First-principles data

* CsMgBiBr6 in P-31c: DFT (PBEsol) calculated lowest direct bandgap 3.605 eV
* Na₂MgHgF₆ in R3, ordered R3 structure with 46% unlike-atom pairs: HSE06 hybrid DFT ΔHf -2.68 eV per atom
* MoRu₄Al₃ in P4/mmm: DFT (PBEsol) C33 410.6 GPa, C44 105.9 GPa, νH 0.295, isotropic aggregate VP 6.693 km/s, S-wave velocity of the polycrystalline material 3.610 km/s, ΘD (elastic) 503.8 K
* CrFeSi₂ in Fm3̄m: r2SCAN meta-GGA cell volume per atom 11.1 Å³ per atom
* L12 VPd₃, ε_biax = -0.5% in the (001) plane: r2SCAN meta-GGA max. atomic spin moment ms 1.649 μ_B
* Li₂ThBi₂ in P3̄m1: r2SCAN meta-GGA cell volume per atom 28.7 Å³ per atom
* CoNi in Pmma, P = 20 GPa: DFT (PBEsol) maximum first-shell bond length around cobalt 2.409 Å, volumetric strain -6.946 %
* RhGe₄ in P3₁21: DFT (PBEsol) ΔHf -0.25 eV per atom
* Pd₄In in Imma, cell parameters taken from Au₄In: PBEsol+SOC calculated energy band gap 0.00 eV
* Sb₂Ga₃As₅ in Imm2: evGW0@r2SCAN (remark: doubtful: differences from other cells or methods may come from unequal k-meshes, smearings or other settings) calculated energy band gap 1.12 eV
* BaRh₂Sn in P6₃/mmc, ε_biax = -1% in the (101̄0) plane: HSE06 hybrid DFT cell volume per atom 24.1 Å³ per atom
* titanium monoantimonide (TiSb) in P2₁3, cell parameters taken from ZrSb: DFT (PBEsol) mean NN distance 2.902 Å, Ti-site bond length averaged over the 13 nearest neighbours 3.210 Å
* C6Cl2N4S2 in P21/c, at 4 GPa: r2SCAN+D3(BJ) cell volume per atom 13.1 Å³ per atom [observed: C6Cl2N4S2 (P21/c) at ambient pressure: volume = 15.53 Å³/atom (293 K, diffraction)]
* TiNbC₂ in P4/mmm: r2SCAN+rVV10 cell volume per atom 10.7 Å³ per atom
* MgHg₃S₄ in R3m: DFT (PBEsol) ΔHf -0.48 eV per atom
* Ge₂Sn₄Se₅Te in P3m1: HSE06 hybrid DFT calculated lowest direct bandgap 0.508 eV
* TiNb3W3Al in R3, +1.5% uniaxial strain along [11-20]: DFT (PBEsol) density of states N(E) averaged over approximately EF ± 0.2 eV 0.644 states/eV per atom, E_strain 2.884 meV/atom, uniaxial stress (tension positive) 3.708 GPa
* Ti₅Ru₆ in Immm, ε_biax = -2% in the (100) plane: r2SCAN meta-GGA maximum first-shell bond length around ruthenium 3.033 Å, strain along the (100) plane normal 1.986 %
* ZnHfO3 in R-3: HSE06+BSE real part of the complex refractive index at 589 nm with excitonic effects 2.159
* Sc₄PdAu₂Ga in R3̄m: HSE06 hybrid DFT cell volume per atom 19.0 Å³ per atom
* TaNbCo₄ in P6̄m2: HSE06 hybrid DFT calculated energy band gap 0.00 eV
* NiAs-type baria in P6₃/mmc, P = 12 GPa: DFT (PBEsol) cell volume per atom 17.9 Å³ per atom
* Mg₂Pd₂TeSeO₁₂ in C2: r2SCAN meta-GGA hole effective mass (harmonic mean over directions) 2.560 m_e
* HfZrO4 in Cmmm: HSE06 hybrid DFT cell volume per atom 12.6 Å³ per atom